First-principles data

- monoclinic Gd2MoO6: r2SCAN (on a learned potential's structures, which DFT didn't relax again where its forces were small, with any size correction from that potential's own relaxations) migration energy Em of Cu_i along the easiest route 0.987 eV
- AsCaCoH (space group P4/nmm): r²SCAN ΔEf -0.68 eV atom⁻¹
- AlMo2Si3 (space group P4mm): r²SCAN mean atomic volume 13.8 A^3/atom
- Al31Bi16Sb16Zr (space group C2): r2SCAN+rVV10 (remark: the magnetic order is undecided) net spin moment 0.02 μB/atom
- BaBiCu (space group P63/mmc), compare: mixture: RPBE V0 (RPBE) 32.88 A^3/atom, energy of formation E_f at the RPBE level -0.564 eV atom⁻¹; vs experiment: volume = 30.43 Å³/atom (diffraction)
- Bi2PbSe4 (space group R-3m), scheme: MBD-FI, parts: layers: HSE06+TS (on r2SCAN+rVV10's structures) HSE06 exfoliation energy E_exf with TS dispersion correction 16.0 meV/Å^2
- PbSe2 (space group P-3m1): vdW-DF3-opt2 mean atomic volume 26.3 A^3/atom
- ordered Hg0.2Cd0.8S (space group I-4): r2SCAN+rVV10 B0 63 GPa
- Mo4N3 (space group P63/mmc): r²SCAN ρ 9.28 g/cm3, energy relative to the most stable decomposition products 40 meV atom⁻¹, cohesive energy 5.70 eV atom⁻¹, DOS(EF) 0.44 per eV per atom
- BaGa2Mg2N4 (space group P4/m): HSE06 calculated minimum direct energy gap 2.89 eV
- rock-salt SbSc (space group Fm-3m): r2SCAN+rVV10 B0 73 GPa; vs experiment: bulk modulus = 58 GPa
- BeCd3Se4 (space group I-42m): r2SCAN+rVV10 calculated bandgap 1.58 eV
- Ta2Cu (space group P4/nmm): r²SCAN ρ 14.75 g/cm3, energy relative to the most stable decomposition products 35 meV atom⁻¹, cohesive energy 6.57 eV atom⁻¹, DOS(EF) 0.58 per eV per atom
- C3Hf8N16Sn (space group P-3m1): r2SCANh mean atomic volume 12.9 A^3/atom
- Nb2Te (space group C2/m), (001) face: r2SCAN+D4 surface energy σ 0.17 J m-2
- Co2FeTb2 (space group Immm): r²SCAN shear modulus 24 GPa, E 66 GPa